DFT results

VSnSe4, 2D sheet, +2% uniaxial strain in its plane, at right angles to a shortest lattice vector, other dimensions held by DFT-PBE -> density of electronic states g(E) within roughly 0.2 eV on either side of the Fermi level 0.469 states/eV per atom
rhombohedral SrSn2As2 [R-3m, No. 166], -0.8% biaxial strain in the (0001) plane by DFT-PBEsol -> unit cell dimension a 4.186 angstrom, c-axis length 26.59 angstrom, D_calc 5.864 g/cm³, average nearest-neighbor distance ⟨dNN⟩ 2.842 angstrom, distance from tin to the closest atom in its first coordination shell 2.775 angstrom, d_max from Sn to its first coordination shell 2.775 angstrom [experimental value: unstrained SrSn2As2 (R-3m): a = 4.204, c = 26.728 Å (quoted from the structure determination of Asbrand et al.)]
tetragonal InTlSe2 [I4/mcm, No. 140], +1.5% biaxial strain in the (001) plane by DFT (LDA) -> unit cell dimension a 7.672 angstrom, c-axis length 6.861 angstrom, D_calc 7.849 g/cm³, average nearest-neighbor distance ⟨dNN⟩ 2.854 angstrom, distance from indium to the closest atom in its first coordination shell 3.266 angstrom, d_max from In to its first coordination shell 3.836 angstrom [experimental value: unstrained InTlSe2 (I4/mcm): a = 8.075 Å; unstrained InTlSe2 (tetragonal, I4/mcm): density 7.18 g/cm³ (single crystal, 293 K)]
monoclinic ZrO2 [P21/c], +1% biaxial strain in the (001) plane by DFT-PBEsol -> unit cell dimension a 5.179 angstrom, b-axis lattice constant 5.265 angstrom, c-axis length 5.253 angstrom, D_calc 5.802 g/cm³, average nearest-neighbor distance ⟨dNN⟩ 2.099 angstrom, distance from oxygen to the closest atom in its first coordination shell 2.068 angstrom [experimental value: ZrO2 (P21/c): a = 5.147, b = 5.204, c = 5.313 Å (X-ray powder diffraction, on the paper's own axes); unstrained ZrO2 (monoclinic, P21/c): density 5.73 g/cm³ (free from Hf)]